Calculated properties

Mn3SnGe2 [P6/mmm]
functional: HSE
density of states within about 0.2 eV of the Fermi level: 0.413 states/eV per atom
spin polarisation near the Fermi level: -17.91 %
largest spin moment on one atom: 3.181 μB

Pb3Ge5 [R3m]
functional: mBEEF
density of states within about 0.2 eV of the Fermi level: 0.347 states/eV per atom

orthorhombic TaIr$_2$ [Cmmm, #65], ε = -4.5% along [100], all other strain components zero
functional: vdW-DF2
density of states within about 0.2 eV of the Fermi level: 0.505 states/eV per atom

tetragonal Zr$_4$RuAu [P4/mmm, #123]
functional: GGA-PBEsol
density of states within about 0.2 eV of the Fermi level: 0.615 states/eV per atom

orthorhombic VPd$_5$ [Cmmm, #65], -1.6% isotropic strain within the (100) plane
functional: LDA
density of states within about 0.2 eV of the Fermi level: 0.978 states/eV per atom
spin polarisation near the Fermi level: 34.23 %
largest spin moment on one atom: 0.674 μB

monoclinic MnRu$_2$Co$_3$ [C2/m, #12]
functional: HISS
density of states within about 0.2 eV of the Fermi level: 0.331 states/eV per atom
spin polarisation near the Fermi level: -0.79 %
largest spin moment on one atom: 3.770 μB

rhombohedral MgTi$_2$TaO$_6$ [R3, #146]
functional: BEEF-vdW
remark: doubtful: the average over energy may be far from the value at the Fermi level itself, and can even change the other way
density of states within about 0.2 eV of the Fermi level: 0.479 states/eV per atom

1T-PtSe$_2$ [P-3m1, #164], ε = +1% along [11-20], all other strain components zero
functional: r²SCAN+D3(BJ)
density of states within about 0.2 eV of the Fermi level: 0.153 states/eV per atom
mean Fermi velocity: 3.415 10⁵ m/s
energy relative to the unstrained cell: 1.145 meV/atom
uniaxial stress, positive in tension: 1.807 GPa

tetragonal HfMgTi$_2$Sb$_2$ [I4mm, #107], lattice fixed to that of HfMgTi$_2$Bi$_2$
functional: LDA
remark: doubtful: the average over energy may be far from the value at the Fermi level itself, and can even change the other way
density of states within about 0.2 eV of the Fermi level: 0.898 states/eV per atom

cubic Ni$_3$Si [Pm-3m, #221]
functional: MS2
density of states within about 0.2 eV of the Fermi level: 0.552 states/eV per atom
mean Fermi velocity: 1.675 10⁵ m/s

tetragonal InGe$_2$ [I4/mmm, #139]
functional: vdW-DF3-opt1
density of states within about 0.2 eV of the Fermi level: 0.447 states/eV per atom
mean Fermi velocity: 11.06 10⁵ m/s

rhombohedral IrAgNi$_2$Al$_4$ [R-3m, #166]
functional: HISS+SOC
density of states within about 0.2 eV of the Fermi level: 0.220 states/eV per atom

CoAg5 [P4/mmm]
functional: GGA-PBEsol
density of states within about 0.2 eV of the Fermi level: 0.680 states/eV per atom
spin polarisation near the Fermi level: -64.94 %
largest spin moment on one atom: 1.775 μB
orbital moment of the most magnetic element: 0.136 μB

Hg2SnS2Te [I4/mmm]
functional: LDA (VWN)
density of states within about 0.2 eV of the Fermi level: 0.296 states/eV per atom

hexagonal CaIrO$_3$ [P6$_3$22, #182], +1.5% (0001) biaxial strain, out-of-plane dimension fixed
functional: OFR2
density of states within about 0.2 eV of the Fermi level: 0.576 states/eV per atom
energy relative to the unstrained cell: 4.045 meV/atom
mean in-plane stress, positive in tension: 3.293 GPa

TaCo2Al [Fm-3m], -2% biaxial strain in the (110) plane
functional: r²SCAN+SOC
density of states within about 0.2 eV of the Fermi level: 0.205 states/eV per atom
largest spin moment on one atom: 1.132 μB
largest orbital moment on one atom, in size: 0.045 μB
measured: unstrained TaCo2Al (Fm-3m): ordered moment = 0.75 μB (for Co)

cubic Ba$_2$RuFeO$_6$ [Fm-3m, #225], under uniaxial strain of -1.5% in the [111] direction
functional: GGA-PBEsol
density of states within about 0.2 eV of the Fermi level: 0.696 states/eV per atom
spin polarisation near the Fermi level: 58.86 %
largest spin moment on one atom: 3.564 μB
energy relative to the unstrained cell: -1.990 meV/atom
uniaxial stress, positive in tension: -3.642 GPa

hexagonal CaRh$_5$ [P6/mmm, #191]
functional: PBEsol+SOC
density of states within about 0.2 eV of the Fermi level: 1.461 states/eV per atom

tetragonal Cu$_3$AlTe$_4$ [I-42m, #121], under uniaxial strain of -1% in the [001] direction
functional: GGA-PBEsol
density of states within about 0.2 eV of the Fermi level: 0.591 states/eV per atom
energy relative to the unstrained cell: 0.205 meV/atom
uniaxial stress, positive in tension: -0.218 GPa

cubic Ni$_3$In [Pm-3m, #221], [110], [001] shear strain component = +3.6%
functional: PBEsol+SOC
density of states within about 0.2 eV of the Fermi level: 1.052 states/eV per atom
largest spin moment on one atom: 0.248 μB
largest orbital moment on one atom, in size: 0.021 μB

cubic Nb$_3$Sn, -3% (110) biaxial strain, out-of-plane dimension fixed
functional: r²SCAN+SOC
remark: doubtful: the cells may differ in a second way, such as a distortion that only some of them made, so their differences needn't come from the stated change
density of states within about 0.2 eV of the Fermi level: 1.188 states/eV per atom

hexagonal Sc$_2$SnO [P6$_3$/mmc, #194]
functional: GGA-PBEsol
density of states within about 0.2 eV of the Fermi level: 0.462 states/eV per atom

rutile-type RuO$_2$, [110], [001] shear strain component = +4.5%
functional: TASK
density of states within about 0.2 eV of the Fermi level: 0.515 states/eV per atom

Ba3N2 [P-3m1]
functional: SOGGA
density of states within about 0.2 eV of the Fermi level: 0.599 states/eV per atom